With WC, we obtain for ferrous chloride (space group C2/m) (remark: not the ground state; doubtful) a DOS within ~0.4 eV of E$_F$ of 0.905 states/eV per atom.
With DFT-r2SCAN, we obtain for TlIn$_2$ (space group P6/mmm) (remark: doubtful: differences from other cells or methods may come from unequal k-meshes, smearings or other settings; without LO-TO splitting) a highest-frequency Γ mode without LO–TO splitting of 102 1/cm.
Calculations on In$_2$PCl (space group R$\bar{3}$m) with DFT (LDA) yield a DOS within ~0.2 eV of E$_F$ of 0.385 states/eV per atom.
Calculations on yttrium orthoaluminate (space group R$\bar{3}$c) with HSE06@PBE yield a theoretical lowest direct band-gap energy E$_{dir}$ of 7.079 eV.
With DFT-PBE, we obtain for M'-YTaO4 (space group P2/c) a volume per atom of 12.5 Å3/atom. Measurements on it find a volume of 12.25 Å³/atom (diffraction).
Calculations on 2H-germanium (under uniaxial strain of +1% in the [11$\bar{2}$0] direction, other dimensions fixed) with revPBE yield a lowest optical-branch frequency at the BZ center (negative for an imaginary mode) of 53.06 1/cm.
With AM05, we obtain for PbZnSe$_2$ (space group R$\bar{3}$m) (in the unit cell of PbZnS$_2$) a DOS within ~0.2 eV of E$_F$ of 0.060 states/eV per atom.
Calculations on Mg$_2$CdHg$_2$Te$_5$ (space group I$\bar{4}$m2) (+3% biaxial strain parallel to (110)) with DFT-PBE yield a harmonic mean of the directional hole effective masses of 0.148 m₀.
Calculations on Na2LiNi3O6 (space group P-1) (-4.5% biaxial strain in the (010) plane, other dimensions held) with DFT-PBEsol yield a DOS within ~0.4 eV of E$_F$ of 0.356 states/eV per atom, a spin polarization near E$_F$ of 78.78 %, a maximum spin magnetic moment on a single atom of 0.744 μB, a strain energy per atom of 40.23 meV per atom and a half-trace of the in-plane stress tensor (compression negative) of -17.15 GPa.
With HSE06@PBE, we obtain for ZrSnS$_3$Se (space group P3m1) a theoretical electronic band gap of 1.18 eV.
With PET-OMAD-S (machine-learned potential), we obtain for ordered In$_{0.8}$Al$_{0.2}$Sb (space group R3m) a modulus of rigidity (Hill average) of 21.60 GPa, a Young's modulus E in the Hill approximation of 55.35 GPa, a single-crystal elastic constant C11 of 72.74 GPa, a single-crystal elastic constant C12 of 25.07 GPa, a single-crystal elastic constant C13 of 24.73 GPa and a single-crystal elastic constant C33 of 85.65 GPa.
With DFT-PBE, we obtain for WVS4 (space group P-6m2, no. 187) (remark: doubtful: it includes the strain energy of another functional's geometry) a ΔE$_f$ of -0.83 eV atom⁻¹.
With DFT-PBEsol, we obtain for cristobalite-type boron phosphate (+0.75% biaxial strain parallel to (001)) a lowest optical-branch frequency at the BZ center (negative for an imaginary mode) of 221.2 1/cm.
Calculations on HfTi$_2$GeO$_8$ (space group Imm2) with DFT-PBE yield a harmonic mean of the directional hole effective masses of 2.087 m₀.
Calculations on BaS (space group P63/mmc) (started as NiAs type) with DFT (LDA) (remark: without LO-TO splitting) yield a highest-frequency Γ mode without LO–TO splitting of 236 1/cm. In experiments on BaS (Fm-3m), the highest zone-centre phonon is 150 cm⁻¹ (infrared reflection TO mode).
Calculations on AuAg2In (space group Fm-3m) (at 3 GPa) with DFT-PBE yield a volume per atom of 18.4 Å3/atom.
With DFT-r2SCAN, we obtain for Sn3Si7 (space group R3m) a volume per atom of 24.3 Å3/atom.
With DFT-PBE, we obtain for Cr$_2$HfGe$_2$ (space group P2/c) a total magnetic moment per atom of 0.00 Bohr magnetons per atom.
With DFT-PBEsol, we obtain for rocksalt scandium nitride (remark: without LO-TO splitting) a highest-frequency Γ mode without LO–TO splitting of 304 1/cm. In experiments on ScN (Fm-3m), the highest zone-centre phonon is 340.7 cm⁻¹ (film, spectroscopic ellipsometry).
With DFT-PBE, we obtain for Y$_4$Fe$_{16}$B$_3$C (space group P$\bar{6}$m2) a ΔE$_f$ of -0.20 eV atom⁻¹.
With GFN1-xTB (tight binding), we obtain for NbPt2Se6 (space group P-3m1) (+5.4% shear strain between [1-100] and [0001]) a DOS within ~0.2 eV of E$_F$ of 0.979 states/eV per atom, a strain energy per atom of -14.79 meV per atom and a τ$_{shear}$ of 0.637 GPa.
Calculations on silica (space group Imma) (+0.8% biaxial strain parallel to (100)) with DFT-PBE (remark: without LO-TO splitting) yield a highest-frequency Γ mode without LO–TO splitting of 1193 1/cm. Measurements on unstrained SiO2 (P42/mnm) find a highest zone-centre phonon of 966.2 cm⁻¹ (Raman).
With DFT-PBEsol, we obtain for ordered Sn$_{0.125}$Si$_{0.875}$ (space group I$\bar{4}$2m) a bulk modulus of 85 GPa.
Calculations on ordered Zr$_{0.5}$Ti$_{0.5}$Si (space group Pmn2$_1$) (+1% biaxial strain parallel to (010)) with DFT-r2SCAN yield a theoretical electronic band gap of 0.00 eV.